Calculated properties

1. SrCaN4 [C2], +2% uniaxial strain along [010], other dimensions held: DFT-r2SCAN density of states within about 0.2 eV of the Fermi energy 0.446 states/eV per atom, strain energy 1.900 meV per atom, tension-positive uniaxial stress 2.010 GPa
2. tetragonal RbK3Na4S4 [I4mm, #107], shear strain of +1.8% between the [100] and [001] directions: DFT-PBEsol frequency of the lowest Γ-point optical mode (negative values denote imaginary frequencies) 68.95 cm⁻¹, direction-averaged optical dielectric constant 3.618, mean long-wavelength refractive index 1.902
3. orthorhombic KScTi2O6 [Imm2, #44]: DFT-HSE06 (remark: doubtful) ΔE_f -3.03 eV/atom
4. TiRu2Ge [Fm-3m]: DFT-r2SCAN a-axis lattice constant 6.046 angstrom, ρ_calc 9.699 g cm⁻³, ⟨d_NN⟩ 2.618 angstrom [experiment: a = 6.034 Å (polycrystal, 300 K, powder X-ray diffraction)]
5. KLaGeF6 [P3]: DFT-PBEsol Debye temperature from elastic wave velocities 290.0 K
6. orthorhombic ordered Cd0.25Mg0.75O [Cmmm, #65]: DFT-r2SCAN volume 10.3 Å3/atom
7. tetragonal NaAgAl2S4 [I-4, #82], +2% (001) biaxial strain: DFT-HSE06 frequency of the lowest Γ-point optical mode (negative values denote imaginary frequencies) 60.73 cm⁻¹
8. orthorhombic Ti2PdSi2 [Immm, #71]: DFT-HSE06 density of states within about 0.2 eV of the Fermi energy 0.538 states/eV per atom, shear modulus (VRH average) 92.72 GPa, polycrystalline Young's modulus (Hill) 235.4 GPa, VRH Poisson's ratio 0.269, longitudinal sound speed in the polycrystalline material 7.116 km/s, transverse acoustic velocity v_T in polycrystalline form 3.998 km/s
9. trigonal TiSnS4 [P-3m1, #164], +1.5% (0001) biaxial strain: MACE-MPA-0+D3(BJ) (machine-learned potential) strain energy 4.741 meV per atom, mean biaxial stress (tension positive) 2.419 GPa
10. trigonal Sn2PbSi [P3m1, #156]: DFT-PBEsol frequency of the lowest Γ-point optical mode (negative values denote imaginary frequencies) 20.89 cm⁻¹
11. Cd2Zn3Se5 [I-4m2]: DFT-r2SCAN frequency of the lowest Γ-point optical mode (negative values denote imaginary frequencies) 37.66 cm⁻¹, lattice thermal conductivity (κ_xx + κ_yy + κ_zz)/3 at 300 K 6.372 W/mK, phonon thermal conductivity κ_ph in the plane normal to c at 300 K 7.172 W/mK, directionally averaged lattice thermal conductivity at 300 K without isotope scattering 6.524 W/mK
12. trigonal AlB2As3 [P3m1, #156]: rMS-RPBEl volume 16.9 Å3/atom
13. tetragonal MgAg2SiS4 [I-42m, #121]: DFT-PBEsol ΔE_f -0.65 eV/atom
14. In4NAs3 [R3m], -2.4% biaxial strain in the (0001) plane: r2SCAN+D4 calculated band gap 0.00 eV
15. rhombohedral AgSbF6 (silver hexafluoroantimonate(V)) [R-3, #148], at a pressure of 6 GPa: HISS (remark: without LO-TO splitting) highest Γ-point phonon frequency 693 cm⁻¹
16. monoclinic ordered GaAs0.2Sb0.8 [Cm, #8]: PET-MAD-S 1.6+D3(BJ) (machine-learned potential) shear modulus (VRH average) 32.66 GPa, polycrystalline Young's modulus (Hill) 81.54 GPa, VRH Poisson's ratio 0.248, calculated Vickers hardness (empirical relation) 4.931 GPa, longitudinal sound speed in the polycrystalline material 4.185 km/s, transverse acoustic velocity v_T in polycrystalline form 2.421 km/s
17. InAl3As3Bi [P3m1]: DFT (LDA) calculated band gap 0.00 eV
18. tetragonal Ag2InGaSe4 [I-4, #82]: DFT-PBEsol ΔE_f -0.39 eV/atom
19. CoIn2SnBi [P3m1]: DFT-HSE06 frequency of the lowest Γ-point optical mode (negative values denote imaginary frequencies) 53.68 cm⁻¹
20. tetragonal FeMn4 [I4/m, #87], at a pressure of 12 GPa: MS-B86bl density of states within about 0.4 eV of the Fermi energy 0.933 states/eV per atom, largest atomic spin magnetic moment 1.870 μB
21. rhombohedral GeSiCSn [R3m, #160]: DFT (LDA) (remark: without LO-TO splitting) highest Γ-point phonon frequency 732 cm⁻¹
22. tetragonal SrCaSb [I4/mmm, #139], at a pressure of 2 GPa: DFT-HSE06 calculated band gap 0.51 eV
23. Ca6SnO8 [Fm-3m]: DFT-PBEsol frequency of the lowest Γ-point optical mode (negative values denote imaginary frequencies) 124.2 cm⁻¹, direction-averaged optical dielectric constant 3.641, lattice thermal conductivity (κ_xx + κ_yy + κ_zz)/3 at 300 K 7.856 W/mK, directionally averaged lattice thermal conductivity at 300 K without isotope scattering 7.946 W/mK, mean long-wavelength refractive index 1.908, n_e − n_o 0.000
24. K2TiRuC6 [Fm-3m]: DFT-PBEsol volume 13.5 Å3/atom
25. monoclinic K2Ag2ThS4 [C2/m, #12]: r2SCAN+D4 (remark: doubtful: it includes the strain energy of another functional's geometry) ΔE_f -1.42 eV/atom
26. CdSnAs2 [P-4m2]: HSEsol calculated band gap 0.00 eV [experiment: CdSnAs2 (chalcopyrite, I-42d): band gap 0.26 eV]
27. hexagonal boron nitride: rVV10 frequency of the lowest Γ-point optical mode (negative values denote imaginary frequencies) 50.51 cm⁻¹, lattice thermal conductivity (κ_xx + κ_yy + κ_zz)/3 at 300 K 230.2 W/mK, phonon thermal conductivity κ_ph in the plane normal to c at 300 K 341.6 W/mK, κ_ph ∥ c at 300 K 7.532 W/mK, directionally averaged lattice thermal conductivity at 300 K without isotope scattering 281.8 W/mK [experiment: thermal conductivity 60 W/(m K) (hexagonal, ceramic), thermal conductivity 390 W/(m K) (hexagonal, in the basal plane, 298 K, bulk), thermal conductivity 1.7 W/(m K) (hexagonal, polycrystal, along c, 298 K, pyrolytic BN, textured)]
28. cubic BaSrZrNbO6 [F-43m, #216]: OFR2 density of states within about 0.2 eV of the Fermi energy 0.216 states/eV per atom
29. hexagonal V4C2SSe [P-6m2, #187]: DFT-PBEsol electrical resistivity at 300 K 39.0 uOhm cm
30. ScTi2B6 [P6/mmm]: DFT-r2SCAN ΔE_f -1.04 eV/atom
31. orthorhombic Nb4N3 [Cmmm, #65]: DFT-HSE06 calculated band gap 0.00 eV [experiment: NbN0.75 (alloy): band gap 0 eV (metallic, no gap)]
32. rhombohedral BaAgIn2 [R3m, #160]: DFT-HSE06 density of states within about 0.2 eV of the Fermi energy 0.420 states/eV per atom, average Fermi velocity 6.731 10⁵ m/s